Benchmark for ordered lithium ferrite (LiFe5O8)

Curie temperature. Calculations give 932 K with r²SCAN linear response, Monte Carlo and 929 K with DFT (r2SCAN). Measurements give 943 K, 645 °C, or 918 K and 903 K.

Volume. Calculations give 10.21 Å³/atom with DFT (r2SCAN) and 10.37 Å³/atom with r²SCAN+U. Experiment gives 10.28 Å³/atom (diffraction) and 10.32 Å³/atom (diffraction).

Net moment. Calculations give 0.357 μB/atom with r²SCAN+U and 0.357 μB/atom with DFT (r2SCAN). Experiment gives 0.34 μB (saturation moment per atom, absolute saturation, 0 K).